crystal, symmetry, case, theory, remark, result, experimental value
AgAuGa2Se4, I-4, +2.25% uniaxial strain along [100], r2SCANh, -, calculated minimum direct band gap 0.753 eV, -
Sr2CaO2I2, C2/m, -, r2SCAN-L, doubtful, average electron effective mass 0.56 m₀, -
C11H24Cl6Ga2Te2, P-1, at 1 GPa, HSE06+D3, -, calculated minimum direct band gap 5.058 eV; harmonic average of the effective mass of holes over crystal directions 5.483 m₀, -
NiPd5Si3, I-4m2, "-1.5% [100] uniaxial strain, lateral dimensions fixed", r2SCAN meta-GGA, -, average nearest-neighbor distance ⟨dNN⟩ 2.396 Å; smallest first-neighbour distance of silicon 2.356 Å; maximum first-shell bond length around silicon 2.495 Å, -
Bi3Se3O2, I4/mmm, external pressure of 4 GPa, r2SCAN+D3(BJ), -, cell parameter a 3.972 Å; unit-cell edge length c 43.39 Å; crystal density 8.691 g/cm^3; average nearest-neighbor distance ⟨dNN⟩ 2.468 Å; smallest first-neighbour distance of oxygen 2.342 Å; maximum first-shell bond length around oxygen 2.344 Å, -
Ba2SrCl6, P-62m, constrained to the Ba2SrBr6 lattice, r2SCAN+D3(BJ), -, calculated Eg 4.84 eV, -
AlB2N3, P-3m1, -, rev-vdW-DF2, -, volume per atom 10.9 Å³ per atom, -
CuAsSe4, C2/m, +1.8% [100]/[010] shear strain, HSE06 hybrid DFT, -, calculated Eg 0.00 eV, -
RuIr3Co4, C2/m, magnetic moments in a 120° spiral, AM05, doubtful, energy relative to the state initialized with parallel spins 60.98 meV per Co atom, -
NbIrCuAl, P-43m, -, r2SCAN meta-GGA, -, density of states N(E) averaged over approximately EF ± 0.4 eV 0.414 states/eV per atom; relative energy vs. F-43m ordering 104.7 meV per atom, -
CoGeO3, R32, spins ferromagnetic, BEEF-vdW, -, net magnetization 0.60 Bohr magnetons per atom, -
Al4N2PSb, Amm2, -, PET-MAD-S 1.6 (machine-learned potential), doubtful: it relaxed to a cell whose proportions differ from the given one's by over 8%; without LO-TO splitting, highest phonon wavenumber at q = 0 (without LO–TO splitting) 593 cm⁻¹, -
Ni6CuAu, P2/m, -, LAK, -, net magnetization 0.53 Bohr magnetons per atom, -
HfTi3Si2C6, P3m1, "+2.4% uniaxial strain along [11-20], other dimensions held", r2SCAN meta-GGA, -, harmonic average of the effective mass of holes over crystal directions 2.485 m₀, -
Al, Ia-3, -, r2SCAN meta-GGA, without LO-TO splitting, highest phonon wavenumber at q = 0 (without LO–TO splitting) 360 cm⁻¹, -
In3Al3As4Sb2, Cm, -, PET-OMAD-S (machine-learned potential), without LO-TO splitting, highest phonon wavenumber at q = 0 (without LO–TO splitting) 336 cm⁻¹, -
Ti4InC2O, P-6m2, -, MACE-MPA-0 (machine-learned potential), -, E_f -1.25 eV atom⁻¹, -
Hf3GeO8, Cmmm, -, DFT (PBEsol), doubtful, average electron effective mass 0.75 m₀, -
PbZn3S3Te, R3m, -, HSE06 hybrid DFT, doubtful: it includes the strain energy of another functional's geometry, E_f -0.66 eV atom⁻¹, -
MoCo4Al5, P4/mmm, -, optPBE-vdW, -, density of states N(E) averaged over approximately EF ± 0.2 eV 0.680 states/eV per atom, -
ScGaBr6, Fm-3m, -, MS2, doubtful, harmonic average of the effective mass of holes over crystal directions 1.100 m₀, -
Y2PdZn, P4/mmm, -, SevenNet-l3i5 (machine-learned potential), -, bulk modulus B0 75 GPa, -
1T-TaS2, -, -, optB88-vdW, -, E_f -1.33 eV atom⁻¹, "TaS2 (P63/mmc): formation enthalpy -354 kJ/mol (powder, Kubaschewski's thermochemical tables)"
KYHfTiO6, F-43m, constrained to the KLaHfTiO6 lattice, DFT-LDA, doubtful, harmonic average of the effective mass of holes over crystal directions 1.177 m₀, -
CsCl-type PdAl, -, under uniaxial strain of +0.5% in the [111] direction, r2SCAN meta-GGA, -, density of states N(E) averaged over approximately EF ± 0.2 eV 0.299 states/eV per atom; average band velocity magnitude at EF 11.01 10⁵ m/s; total energy per atom referenced to zero strain 0.261 meV per atom; uniaxial tensile stress (negative in compression) 1.185 GPa, -
HfZr2Cu, P4/mmm, -, DFT-LDA, -, volume per atom 18.6 Å³ per atom, -
K4HgP2, R-3m, under biaxial strain of -0.5% in the (11-20) plane, DFT-LDA, -, average electron effective mass 0.30 m₀, -
Be2Mg5S4Se3, R3m, -, DFT (PBEsol), -, average electron effective mass 0.25 m₀, -
Be3ZnTe3S, Imm2, ordered Cm structure with 42% unlike-atom pairs, PBEsol+D3(BJ), doubtful: it includes the strain energy of another functional's geometry, relative energy vs. R3m ordering 7.065 meV per atom, -
TlPbI3, Cmcm, -, r2SCAN meta-GGA, doubtful, harmonic average of the effective mass of holes over crystal directions 0.759 m₀, -
Ag2VPO6, C2/m, under biaxial strain of +1% in the (100) plane, HLE17, -, calculated Eg 1.95 eV, -
BaYb2NiO5, Immm, under uniaxial strain of +1.5% in the [001] direction, r2SCAN meta-GGA, 4f moments left out, net magnetization 0.22 Bohr magnetons per atom, -